NH4CN7 (P21): theory against experiment

Volume. Calculations give 9.53 Å³/atom with r²SCAN+rVV10. In the lab it is 10.18 Å³/atom (200 K, diffraction).